PBEsol run on AlAs2Ga2P (space group I-4m2), P = 0.5 GPa finished: V/N = 22 A^3/atom
HSE12s run on B2CaIr2 (space group Fddd), same cell size and shape as SrIr2B2 finished: computed bandgap energy = 0.0 eV
r2SCAN run on TaGe (space group P3m1) (remark: doubtful: it relaxed to a cell whose proportions differ from the given one's by over 8%; without LO-TO splitting) finished: ω_max(Γ) = 256 cm^-1
r2SCAN+SOC run on Cu5NiPt2 (space group I4/mmm), +2% isotropic strain within the (100) plane finished: V/N = 13 A^3/atom
HSE06+D3(BJ) run on P (space group P2/m), uniaxial strain ε = -0.5% along [010] finished: V/N = 18 A^3/atom [lab value: unstrained P (Cmce): volume = 19.03 Å³/atom (293 K, diffraction)]
PBEsol run on Ag2HgSbTe4 (space group I-42m) finished: computed bandgap energy = 0.0 eV
r2SCAN run on Nb2NiPt3 (space group C2) finished: transverse elastic wave velocity in the polycrystal = 2.567 km/s, elastic Debye temperature θD = 346.0 K
HSE06 run on Al2MnS2Se2 (space group P1) finished: computed bandgap energy = 3.4 eV